DFT results

[HISS] Ti4AlC2S (P-6m2), (11-20) surface, 7.8 Å film: average DOS within approximately ±0.2 eV of the Fermi level = 0.325 states/eV per atom
[PET-OMAD-S (machine-learned potential)] RhZr2Mg (P4mm): Hill-averaged shear modulus G_H = 46.44 GPa, Young's modulus E in the Hill approximation = 118.5 GPa, elastic constant C11 = 155.6 GPa, elastic constant C12 = 73.05 GPa, elastic constant C13 = 61.51 GPa, elastic constant C33 = 106.6 GPa
[DFT-PBEsol] PtAl4Si (R-3m), (10-10) surface, 6.1 Å film: work function Φ = 4.36 eV
[rVV10] indium(III) telluride (In2Te3) (C2/m), 2D sheet, 1-layer: energy of cleavage = 0.33 J m-2
[v2-sregTM] SnZr3 (Pm-3m), (111)-oriented surface, slab thickness = 15.3 Å: average DOS within approximately ±0.2 eV of the Fermi level = 1.198 states/eV per atom
[rev-vdW-DF2] La2GeI2 (R-3m): atomic volume = 37.1 Å³/atom; vs experiment: volume = 37.51 Å³/atom (diffraction)
[DFT-r2SCAN] cadmium selenide (CdSe) (R3m), neutral V_Se (site 3 of 3), supercell of 42 atoms, under cadmium-rich conditions: formation enthalpy = 1.73 eV
[DFT-HSE06] PtCu3 (Pm-3m), W substituting for Pt, 1 in 8: average DOS within approximately ±0.4 eV of the Fermi level = 0.306 states/eV per atom